| compound | symmetry | observed | functional | Js [T] | spin polarization P at the Fermi energy [%] |
|---|---|---|---|---|---|
| CoUGe | P63/mmc, no. 194 | CoUGe (orthorhombic TiNiSi type, Pnma): saturation moment per atom 0.02 μB (single crystal, SQUID magnetization in 0.01 T) | r2SCAN | 0.22 | 90 |
| Co3NiN | Pm-3m | - | r2SCAN | 1.31 | -81 |
| CoMoP | Pnma, no. 62 | - | r2SCAN | 0.045 | 38 |
| Sc2MgCo5B2 | P4/mbm | - | r2SCAN | 0.024 | -6 |